CaSi2B2O8 (Pnma): theory against experiment

Bulk modulus: calculated: DFT (r2SCAN) 111 GPa | expt.: 113.6 GPa (danburite, single crystal, isothermal, K' fixed at 4, single-crystal X-ray diffraction)
Density: calculated: DFT (r2SCAN) 2.99 g/cm³; PBE0 2.98 g/cm³ | expt.: 3 g/cm³ (danburite, 298 K); 2.99 g/cm³ (danburite, single crystal, 298 K)
Static dielectric constant: calculated: BLYP 7.97; PBE0 7.05; DFT (r2SCAN) 7.04; DFT (LDA) 7.19; hybrid DFT (HSE06) 7.07; HSEsol 6.89; HSE06+D3 6.74; r2SCAN+D4 6.92; DFT (PBEsol) 7.51; r2SCAN+rVV10 6.88; DFT (PBE) 7.8; RPBE 8.35; B3LYP 7.24; PBE+D3 7.38 | expt.: 6.74 (by parallel-plate capacitance, on a single crystal)